DFT results

Experiment gives CaTiO3 (Pnma) a volume of 11.18 Å³/atom (diffraction). At the r2SCAN meta-GGA level, orthorhombic perovskite CaTiO3 shows an atomic volume of 11.1 Å³/atom.

According to r2SCAN meta-GGA, SrZr4(AsO4)6 [R-3, No. 148] has an atomic volume of 16.0 Å³/atom.